{"compound": "Mg2Ge3O8", "space_group": "C2/m", "method": "DFT-HSE06", "calculated minimum vertical gap between the valence and conduction bands [eV]": 5.60}
{"compound": "ZnPo", "space_group": "F-43m", "method": "r²SCAN+rVV10", "bulk modulus [GPa]": 45}
{"compound": "Zr5S2(20-1) surface", "space_group": "C2/c", "method": "DFT-r2SCAN", "electron work function [eV]": 3.6}
{"compound": "MgBeSi2P4", "space_group": "I-4", "method": "DFT-r2SCAN", "remark": "the crystal is unstable", "energy liberated on incorporation of O2 [eV per molecule]": 10.09}
{"compound": "Zr9O2N4", "space_group": "P-3c1", "method": "DFT-r2SCAN", "rigidity modulus [GPa]": 119, "tensile modulus [GPa]": 297}
{"compound": "Ti3MoB4", "space_group": "Pm", "method": "DFT-r2SCAN", "crystal density [g/cm^3]": 5.64, "decomposition energy ΔEd (compound minus competing phases) [meV/atom]": -2, "E_coh [eV atom⁻¹]": 6.44, "N(EF) [per eV per atom]": 0.39}
{"compound": "Pb7SnTe8", "space_group": "Fm-3m", "method": "r²SCAN+rVV10", "magnetic moment per atom [μB per atom]": 0.0}
{"compound": "Sr2CuO3", "space_group": "Immm", "method": "a test of r²SCAN+U's magnetic order (no splitting calculated)", "remark": "not an altermagnet", "HSE06 mean altermagnetic band splitting [eV]": 0.000}
{"compound": "Gd2CoSn4", "space_group": "Pnma", "system": "double counting: fixed, bands: pbesol, kelvin: 600", "method": "PBEsol+DMFT at 600 K with a fixed double counting, paramagnetic", "calculated paramagnetic-phase band gap from dynamical mean-field theory [eV]": 0.0, "DMFT quasiparticle mass enhancement m*/mb": 1.13, "linear specific-heat coefficient γ (DMFT, per f.u.) [mJ/(mol K²)]": 7.2, "maximum single-axis long-lived local moment of the paramagnetic phase from DMFT [μ_B]": 0.14, "largest instantaneous local magnetic moment along one axis from DMFT [μ_B]": 1.37}
{"compound": "ThTe2Br2", "space_group": "C2/m", "method": "DFT-HSE06", "calculated band-gap energy [eV]": 0.8}
{"compound": "calcite-type scandium orthoborate", "method": "r²SCAN+rVV10", "bulk modulus [GPa]": 181, "experiment": "bulk modulus = 166 GPa (synchrotron powder XRD in a diamond anvil cell at room temperature)"}
{"compound": "Heusler Co2TiSn", "system": "j: 0.4, double counting: fixed, bands: pbesol, kelvin: 600", "method": "PBEsol+DMFT at 600 K with J = 0.4 eV and a fixed double counting, paramagnetic", "calculated paramagnetic-phase band gap from dynamical mean-field theory [eV]": 0.0, "DMFT quasiparticle mass enhancement m*/mb": 1.59, "linear specific-heat coefficient γ (DMFT, per f.u.) [mJ/(mol K²)]": 18.8, "maximum single-axis long-lived local moment of the paramagnetic phase from DMFT [μ_B]": 0.35, "largest instantaneous local magnetic moment along one axis from DMFT [μ_B]": 1.55}